With HSE06, we obtain for a (10-11) slab of Al1 Fe3 Ge1 (R-3m) (16.8 Å film) a DOS within ~0.2 eV of E_F of 0.333 states/eV per atom, a spin polarization ratio near the Fermi energy of -9.62 % and a largest on-site spin moment of 2.874 μ_B.
With HSE06, we obtain for the (101) surface of Pd3Al (I4/mcm) (6.7 Å film) a DOS within ~0.2 eV of E_F of 0.206 states/eV per atom.
Calculations on a (11-20) slab of Pd1 S2 V1 (P-6m2) (7.7 Å film) with r²SCAN yield a surface formation energy of 1.1 J m⁻².
Calculations on Hf substituting for Sc in MgSc2Co (P4/mmm) (1 in 16) with HSE06 yield a cell spin magnetic moment of 9.16 μ_B and a largest on-site spin moment of 1.722 μ_B.
Calculations on Ga substituting for Al in NiAl (I41/amd) (1 in 18) with LDA yield a DOS within ~0.4 eV of E_F of 0.276 states/eV per atom.
With HSE06, we obtain for a (10-10) slab of Fr3 I1 O1 (P63/mmc) (14.1 Å film) (remark: doubtful: it includes the strain energy of another functional's geometry) a surface formation energy of 0.1 J m⁻².
With r²SCAN, we obtain for a neutral Sc-on-Zn antisite (next to 3 Ca, 1 Mg, 4 Sc and 6 Zn) in Ca1 Mg1 Sc2 Zn4 (R-3m) (32-atom cell) a DOS within ~0.4 eV of E_F of 0.582 states/eV per atom.
With r²SCAN, we obtain for a Zr substitutional on La (next to 12 La) in Au1 La5 (P4/mmm) (1 in 20) a substitution energy of 0.5 eV.
Calculations on a neutral Se vacancy in HgZnSe2 (P-4m2) (32-atom cell, from the pure elements) with r²SCAN+D3(BJ)-ATM (remark: doubtful: it includes the strain energy of another functional's geometry) yield a formation enthalpy of 2.0 eV.
With PBEsol, we obtain for a neutral Ir monovacancy in Al2 Fe2 Ir1 Rh1 Ti2 (P-4m2) (32-atom cell, from the pure elements) a formation enthalpy of 3.6 eV.
With PBEsol, we obtain for Y substituting for Pu in PuBi (Fm-3m) (1 in 16) a substitution energy of -1.1 eV.
Calculations on a (100) thin film of Mg2 Ru2 Sn1 (about 10 Å thick (on the ordered crystal's own axes)) with HISS yield a theoretical E_gap of 0.0 eV.
Calculations on a (110) slab of Br4 I1 Tl5 (I4/mmm) (6.6 Å film) with r²SCAN yield a surface formation energy of 0.1 J m⁻².
Calculations on Zr substituting for Sc in ScAg3Zn2 (P63/mmc) (1 in 6) with r²SCAN+SOC (remark: doubtful: it includes the strain energy of another functional's geometry) yield a substitution energy of 0.6 eV.
With HSE06, we obtain for Al1 Pt5 (P4/mmm) a DOS within ~0.2 eV of E_F of 0.762 states/eV per atom.
With r²SCAN, we obtain for Hf1 Mo1 Si1 (Pnma) a volume per atom of 16 Å³ per atom.
Calculations on Ba1 Sn2 Sr5 Te8 (Amm2) with PBEsol yield a conduction-band effective mass of 0.38 m_e.
With HSE06, we obtain for Ga substituting for Cd in BeCd3Se4 (P-43m) (1 in 12) a theoretical max. energy gap near E_F of 1.763 eV and a theoretical ε(lowest unoccupied) − ε(highest occupied) of 0.000 eV.
Calculations on a Mg substitutional on Mn in Mn1 Pd5 S1 (P4/mmm) (1 in 4) with PBEsol yield a substitution energy of -1.5 eV.
Calculations on the (100) surface of Ir2Rh (I4/mmm) (5.4 Å film) with PBEsol yield a theoretical E_gap of 0.0 eV.
Calculations on the (100) surface of Fe5Rh (C2/m) (12.9 Å film) with r²SCAN yield a surface formation energy of 2.5 J m⁻².
With LDA, we obtain for MgZn3Te4 (P3m1) (remark: doubtful: it includes the strain energy of another functional's geometry) a formation enthalpy of -0.4 eV/atom.
With MVS, we obtain for the (001) surface of CsAlSe2 (C2/c) (11.1 Å film) an ionization potential (IP) of 5.5 eV.
Calculations on the (001) surface of BaCu2HfSe4 (I222) (8.5 Å film) with HISS yield a theoretical minimum direct band gap of 3.447 eV.
Calculations on a neutral Ag monovacancy in Ag2 Ca1 F8 Ir1 (P2/m) (36-atom cell) with HSE06 yield a DOS within ~0.4 eV of E_F of 0.136 states/eV per atom, a spin polarization ratio near the Fermi energy of -71.61 %, a cell spin magnetic moment of 4 μ_B and a largest on-site spin moment of 0.639 μ_B.
Calculations on a N substitutional on O in La2 Mg1 O1 Y1 (P4/mmm) (1 in 6) with PBEsol yield a DOS within ~0.4 eV of E_F of 0.825 states/eV per atom.
With MACE-MPA-0 (machine-learned potential), we obtain for a neutral P monovacancy (site 1 of 5) in As3 Ga5 In3 P5 (Pmm2) (32-atom cell, from the pure elements) a formation enthalpy of 2.2 eV.
With PBEsol, we obtain for Pd1 Sb2 Ti5 (C2/c) a DOS within ~0.4 eV of E_F of 1.203 states/eV per atom.
Calculations on a Mg substitutional on Mo in C1 Mo2 (P-31m) (1 in 18) with r²SCAN+rVV10 yield a substitution energy of 0.4 eV.
Calculations on Ge6 Mn6 Zr1 (P6/mmm) with PBEsol yield a DOS within ~0.4 eV of E_F of 0.592 states/eV per atom, a spin polarization ratio near the Fermi energy of 6.40 % and a largest on-site spin moment of 1.997 μ_B. Experimentally, it has an ordered moment of 2.06 μB (for Mn, 300 K, neutron powder diffraction).
Calculations on In2 Pd1 Rh1 (P4/mmm) with HSE06 yield a DOS within ~0.4 eV of E_F of 0.348 states/eV per atom.
With r²SCAN, we obtain for a neutral Kr interstitial in KNiRhCl6 (P312) (27-atom cell, from the pure elements) a formation enthalpy of 1.2 eV.